Simulation summary

| crystal | space group | system | lab value | functional | remark | VBM depth below vacuum [eV] |
|---|---|---|---|---|---|---|
| Sb2Te3 | R-3m | sheet, 1 layer | - | PBE+D3(BJ) | - | 4.89 |
| Sc3Al2N5 (010) | Immm | t_film = 4.4 Å | - | WC | - | 3.70 |
| GeSiO4 | C2221 | (110) surface, 10.2 Å film | - | LDA | - | 8.67 |
| CdSnS2 | R3m | free-standing 2D crystal, 2 monolayers | - | HSE06@PBE | doubtful | 5.65 |
| Pb2SSe | P4/nmm | (100) surface, 8.6 Å film | - | TPSS | - | 4.49 |
| Sb2S3 | - | sheet | - | PBE | - | 5.48 |
| B1 CaTe (110) | - | t_film = 6.7 Å | - | LDA | - | 3.76 |
| Ga2AlP2Sb | P3m1 | (11-20) surface, 6.1 Å film | - | PBEsol | - | 5.15 |
| Zn3STe2 (010) | Cm | t_film = 12.6 Å | - | PBE | - | 5.23 |
| 9R-ZnS (11-20) | - | t_film = 7.5 Å | ZnS (phase not stated): ionisation energy = 7.5 eV | PBE | - | 6.10 |
| tetragonal γ-LiAlO2 (001) | - | t_film = 7.9 Å | - | PW91 | - | 6.38 |
| CuPt-ordered Ga2PAs | R3m | (11-20) surface, 9.7 Å film | - | HSE06@PBE | - | 5.46 |
| 4H-SnS2 | P6_3mc | free-standing 2D crystal, 2 monolayers | SnS2 (P-3m1): ionisation energy = 6.54 eV | HSEsol | - | 7.33 |
| BiSb3S3Te3 | Cm | sheet, 1 layer | - | LDA | doubtful | 6.05 |
| zinc-blende GaP | F-43m | (110) surface, 7.8 Å film | ionisation energy = 6.01 eV ((110) face) | PBEsol | - | 5.25 |
| 4H-GaSe | - | free-standing 2D crystal, 2 monolayers | GaSe (phase not stated): ionisation energy = 5.4 eV | r2SCAN+D3(BJ) | - | 5.74 |
| In2GaAl2P5 (11-20) | R3m | t_film = 4.0 Å | - | PBEsol | - | 5.73 |
| YSc4N5 | C2/m | (100) surface, 18.8 Å film | - | PBE | - | 3.81 |
| GaAl4P5 (100) | I-4 | t_film = 8.7 Å | - | HSE06@PBE | - | 5.98 |
| AgCuS (100) | Cmcm | t_film = 3.9 Å | - | LDA | - | 5.69 |
| HgS (10-10) | P6_3mc | t_film = 11.0 Å | HgS (phase not stated): ionisation energy = 5.9 eV (photoelectric threshold) | LDA | - | 5.73 |
| MgHg2STe2 (11-20) | P3m1 | t_film = 4.5 Å | - | r²SCAN | - | 5.71 |
| NaAgBi2Cl8 | - | sheet | - | PBE | - | 6.23 |
| Ge3Si (100) | C2/m | hydrogen-terminated film, 19.5 Å thick | - | vdW-DF | - | 4.58 |